Simulation summary

## dugganite-type Mn<sub>3</sub>O<sub>14</sub>P<sub>2</sub>Pb<sub>3</sub>Te
vdW-DF2 results
remark: not the ground state
max. atomic spin moment m<sub>s</sub>: 4.396 μ_B

## Hf2ZrV2Se10 [C2/m], sheet, 2 layers
HSE06+D3(BJ) results
max. atomic spin moment m<sub>s</sub>: 1.692 μ_B

## Bi2Si3O9 [P63/m], W substituting for Si, 1 in 6
PBEsol results
remark: doubtful: two programs disagree under PBEsol
max. atomic spin moment m<sub>s</sub>: 0.802 μ_B

## α-Cu3V2O8 [P-1]
LDA results
max. atomic spin moment m<sub>s</sub>: 0.590 μ_B

## intermetallic FePt<sub>2</sub>Ni [No. 123]
HSE03 results
max. atomic spin moment m<sub>s</sub>: 3.718 μ_B

## Sr2SbSnP [P-1], Cd substituting for Sb, 1 in 6
PBEsol results
remark: doubtful: the result may have an error that comes from the set-up or the analysis
max. atomic spin moment m<sub>s</sub>: 0.029 μ_B

## Co<sub>3</sub>O<sub>6</sub>Te [No. 146]
HSE06 results
remark: not the ground state
max. atomic spin moment m<sub>s</sub>: 2.675 μ_B
experiment: ordered moment 2.87 μB (for Co, 1.5 K, neutron powder diffraction)

## barium niobium oxide BaNb<sub>2</sub>O<sub>6</sub> [No. 55], substitutional Pb impurity at the Nb site (Pb<sub>Nb</sub>), x_Pb = 25%
DD-RSH-CAM results
max. atomic spin moment m<sub>s</sub>: 0.513 μ_B

## sodium chromium oxide Na<sub>3</sub>CrO<sub>4</sub> [No. 121]
HSE06 results
max. atomic spin moment m<sub>s</sub>: 0.846 μ_B

## Cs2VF4 [I4/mmm]
vdW-DF-C09 results
remark: not the ground state
max. atomic spin moment m<sub>s</sub>: 2.705 μ_B

## gadolinium aluminum oxide GdAlO<sub>3</sub> [No. 167]
BEEF-vdW results
max. atomic spin moment m<sub>s</sub>: 6.761 μ_B
experiment: GdAlO3 (Pnma): ordered moment 6.1 μB (for Gd, below 0.83 of the Néel temperature, neutron diffraction)

## erbium silver tungsten oxide ErAgW<sub>2</sub>O<sub>8</sub> [No. 12]
PBEsol+SOC results
remark: doubtful
max. atomic spin moment m<sub>s</sub>: 2.738 μ_B
maximum absolute local orbital moment: 3.213 μ_B

## (001) MnO<sub>5</sub>Se<sub>2</sub> surface [No. 15], t<sub>film</sub> = 5.1 Å
r²SCAN+rVV10 results
max. atomic spin moment m<sub>s</sub>: 4.359 μ_B

## KTaO3 [C2/m], neutral Li interstitial, 30-atom cell
r²SCAN results
remark: doubtful: differences from other cells or methods may come from unequal k-meshes, smearings or other settings
max. atomic spin moment m<sub>s</sub>: 0.278 μ_B

## intermetallic Zr<sub>2</sub>FePd<sub>9</sub> [No. 123], neutral C interstitial (C<sub>i</sub>), supercell of 24 atoms
r²SCAN+rVV10 results
remark: doubtful: the result may have an error that comes from the set-up or the analysis
max. atomic spin moment m<sub>s</sub>: 3.153 μ_B

## Nb3ReSe8 [Cm], sheet, 1 layer
HSEsol results
max. atomic spin moment m<sub>s</sub>: 0.671 μ_B

## nickel tungsten oxide NiWO<sub>4</sub> [No. 12]
TASK results
max. atomic spin moment m<sub>s</sub>: 1.705 μ_B
experiment: NiWO4 (P2/c): ordered moment 2.25 μB (single crystal, for Ni, single-crystal neutron diffraction)

## lanthanum nickel oxide LaNiO<sub>3</sub> [No. 15]
HSE06 results
remark: doubtful
max. atomic spin moment m<sub>s</sub>: 1.180 μ_B

## MgPb2Se3 [P-3m1], neutral Pb-on-Se antisite (site 4 of 4), 48-atom cell
mTASK results
max. atomic spin moment m<sub>s</sub>: 0.519 μ_B

## Li2MoOF5 [Cm], neutral Mo-on-Li antisite, 27-atom cell
PBEsol results
remark: doubtful: differences from other cells or methods may come from unequal k-meshes, smearings or other settings
max. atomic spin moment m<sub>s</sub>: 1.507 μ_B

## Fr2PdH6 [Fm-3m], neutral H vacancy, 36-atom cell
HSE06 results
remark: doubtful: differences from other cells or methods may come from unequal k-meshes, smearings or other settings
max. atomic spin moment m<sub>s</sub>: 0.203 μ_B

## In4Ga3AlP8 [Pm], neutral In vacancy (site 1 of 4), 32-atom cell
r²SCAN+D3(BJ)-ATM results
max. atomic spin moment m<sub>s</sub>: 0.461 μ_B

## Sr2CuP2O8 [C2/m]
r²SCAN results
remark: not the ground state
max. atomic spin moment m<sub>s</sub>: 0.700 μ_B

## potassium terbium sulfide KTbS<sub>2</sub> [No. 166], (11-20) facet, t<sub>film</sub> = 8.0 Å
PBEsol results
max. atomic spin moment m<sub>s</sub>: 5.874 μ_B